Computed values

Sn₄AuPd [P4/mmm] | mBEEF | density of states within about 0.2 eV of the Fermi level 0.378 states/eV per atom
Ge₉C [R3m], ε_[0001] = -0.8%, uniaxial | r²SCAN | theoretical band gap 0.00 eV
K₄H₂ClBr [P2/m], (001)-plane biaxial strain: -3% | PBEsol+D3 | volume 26.3 Å³/atom
AlIn₃P₃As [Cm] | MACE-MPA-0 (machine-learned potential) | volume 25.6 Å³/atom
Ga₃BaSi [I4mm] | PBEsol | theoretical band gap 0.00 eV
LiHfRhSi [F-43m] | SCAN | energy of formation -0.88 eV/atom
Mo₃Ti [Fm-3m] | PBEsol | bulk modulus 238 GPa
Mg₄STe₂Se [Pm] | HSE06 | density 3.335 g/cm³ | mean distance to the nearest neighbour 2.574 Å | lattice constant a 7.494 Å | lattice constant b 4.331 Å | lattice constant c 7.534 Å | β of the conventional cell 109.3 °
CuSrSbF [P4/nmm] | r²SCAN | energy of formation -1.86 eV/atom
SnPbSeS [Pmm2] | LDA | volume 25.1 Å³/atom
GaAl₇C₂O₈ [Cm] | SevenNet-0+D3(BJ) (machine-learned potential) | volume 12.6 Å³/atom
SnSi₂Ge₄C [Pm] | HSE06 | energy of formation 0.36 eV/atom
orthorhombic CuGeO₃ [Pmma] | r2SCAN+D3(BJ) (remark: not the ground state; without LO-TO splitting) | top optical phonon 866 cm-1; vs observed: highest zone-centre phonon = 890.9 cm⁻¹ (orthorhombic, non-dimerized, single crystal, inelastic neutron scattering)
Heusler Pd₂LiGe | LDA | theoretical band gap 0.00 eV; vs observed: band gap = 0 eV (a metal, no gap)
N₃Cl [Cmc2₁], pressurized to 4 GPa | HSE06+D3 | volume 14.4 Å³/atom
Ga₂FeTe₄ [P-42m], -3.6% strain along [001], no Poisson relaxation | HSE06 (remark: not the ground state) | theoretical band gap 0.87 eV
SnGa₂Cu₂ [P-3m1] | PET-OMat-S (machine-learned potential) | elastic constant C44 12.01 GPa | Poisson's ratio (Hill average) 0.425 | longitudinal speed of sound in a polycrystal 3.395 km/s | transverse speed of sound in a polycrystal 1.229 km/s | elastic Debye temperature 158.0 K
InScGaN₃ [P2/m] | PBEsol (remark: without LO-TO splitting) | top optical phonon 640 cm-1
Rh₂Ti [P6₃/mmc] | HSE06 | density of states within about 0.2 eV of the Fermi level 0.432 states/eV per atom
Sr₄GeS₅ [I4] | PBEsol | lowest optical phonon at the zone centre (negative if imaginary) 34.96 cm⁻¹ | mean electronic relative permittivity 5.859 | long-wavelength refractive index (mean over directions) 2.420 | birefringence (extraordinary less ordinary index) -0.062
GaSnAgF₆ [P312], (11-20)-plane biaxial strain: -3% | r²SCAN | volume 15.0 Å³/atom
PbGa₂HgBr₄ [C2/m] | optB88-vdW | hole mass (harmonic mean over directions) 0.567 m_e
RuIr₃ [Pm-3m] | LDA | volume 13.8 Å³/atom
B3N2As [I-4m2] | r2SCAN+rVV10 | volume 8.2 Å³/atom